DFT results

InGa5Al2N8 [P-4m2] by LDA → calculated max. energy gap near E$_F$ 1.870 eV, calculated highest occupied to lowest unoccupied eigenvalue gap 1.870 eV
β-beryllium oxide by HSE12 → calculated max. energy gap near E$_F$ 9.717 eV, calculated highest occupied to lowest unoccupied eigenvalue gap 9.717 eV [experiment: BeO (wurtzite, P63mc): band gap = 10.6 eV]
NaLiMnS$_2$ [P1] by r2SCAN → calculated max. energy gap near E$_F$ 2.387 eV, calculated highest occupied to lowest unoccupied eigenvalue gap 2.387 eV
vanadyl molybdate [P4/n] by HSE06+D3 → calculated max. energy gap near E$_F$ 2.473 eV, calculated highest occupied to lowest unoccupied eigenvalue gap 2.473 eV, largest local magnetic moment (spin contribution) 1.013 μ_B [experiment: band gap = 1.6 eV (photoacoustic spectroscopy), ordered moment = 0.41 μB (for V, 2 K, neutron powder diffraction)]
SrGa$_4$O$_7$ [C2/c], P$_{O}$ (site 1 of 4), substituted fraction x = 1/14 by HSE06 (remark: doubtful: the k-mesh, or the interpolation on it, may be too coarse) → calculated max. energy gap near E$_F$ 0.868 eV, total spin moment per cell 0.000 μ_B, largest local magnetic moment (spin contribution) 0.000 μ_B
CaTlTeI [R3m], V$_{Te}^{0}$, simulation box of 28 atoms by DD-RSH-CAM (remark: doubtful) → calculated max. energy gap near E$_F$ 1.722 eV
Hf2Zr2S3Se5 [P1] by HSE06+D3(BJ) → calculated max. energy gap near E$_F$ 0.990 eV, calculated highest occupied to lowest unoccupied eigenvalue gap 0.990 eV
TlZnCl$_3$ [Cc] by DD-PBE0 → calculated max. energy gap near E$_F$ 6.822 eV, calculated highest occupied to lowest unoccupied eigenvalue gap 6.822 eV